Calculated properties

Formula  Space group  System  Functional  Result  experiment
Ag2PdO2  Immm, no. 71  N atom occupying an O lattice site, 25% N  DFT-r2SCAN  unit-cell edge length a 3.022 angstrom; b-axis lattice constant 4.477 angstrom; length of lattice vector c 9.938 angstrom; average distance from the impurity site to the 4 nearest atoms 2.087 angstrom; atomic volume change ΔΩ/Ω0 -1.451 %  -
rock-salt HfN  Fm-3m  Pt substituting for Hf, 1 in 16  DFT-r2SCAN  unit-cell edge length a 4.555 angstrom; average distance from the impurity site to the 6 nearest atoms 2.432 angstrom; atomic volume change ΔΩ/Ω0 1.951 %  -
ScAlTa2O8  P2/m, no. 10  -  DFT-r2SCAN  unit-cell edge length a 4.638 angstrom; b-axis lattice constant 3.058 angstrom; length of lattice vector c 9.363 angstrom  -
SrCrF5  C2/c  O substituting for F (site 3 of 3), 1 in 20  DFT-r2SCAN  unit-cell edge length a 9.277 angstrom; b-axis lattice constant 6.706 angstrom; length of lattice vector c 7.718 angstrom; mean dopant–nearest-neighbour distance 1.649 angstrom; atomic volume change ΔΩ/Ω0 -0.397 %  -
tantalum dioxide  I41/a, no. 88  -  DFT-r2SCAN  unit-cell edge length a 9.697 angstrom; length of lattice vector c 5.949 angstrom  -
Cu2ZnSnSSe3  P1, no. 1  Cl atom occupying a S lattice site, 1 in 4  DFT-r2SCAN  unit-cell edge length a 5.662 angstrom; b-axis lattice constant 5.645 angstrom; length of lattice vector c 6.969 angstrom; average distance from the impurity site to the 4 nearest atoms 2.610 angstrom; atomic volume change ΔΩ/Ω0 1.729 %  -
CoPd8  I4/mmm  -  DFT-PBEsol  unit-cell edge length a 8.167 angstrom; length of lattice vector c 3.828 angstrom; ρ_calc 11.84 g/cm3; avg. NN distance rNN 2.677 angstrom; average distance from Pd to its 12 nearest neighbors 2.721 angstrom  -
Sr2CoO2Br2  I4/mmm, no. 139  Cl atom occupying an O lattice site, 1 in 10  r²SCAN+D3(BJ)  unit-cell edge length a 4.132 angstrom; length of lattice vector c 16.18 angstrom; average distance from the impurity site to the 2 nearest atoms 2.286 angstrom; atomic volume change ΔΩ/Ω0 2.246 %  -
IrRhIn2  Fm-3m, no. 225  -  DFT-r2SCAN  unit-cell edge length a 6.430 angstrom  -
cadmium chromium sulfide  I41/amd, no. 141  -  DFT-r2SCAN  unit-cell edge length a 7.273 angstrom; length of lattice vector c 10.28 angstrom  -
CuPS3  P42/mnm, no. 136  -  DFT-r2SCAN  unit-cell edge length a 5.318 angstrom; length of lattice vector c 14.91 angstrom  a = 5.256, c = 15.066 Å (X-ray diffraction)
MgCoNi2N  P2/m, no. 10  C atom occupying a N lattice site, 1 in 6  DFT-r2SCAN  unit-cell edge length a 3.739 angstrom; b-axis lattice constant 3.809 angstrom; length of lattice vector c 3.808 angstrom; average distance from the impurity site to the 6 nearest atoms 1.897 angstrom; atomic volume change ΔΩ/Ω0 0.192 %  -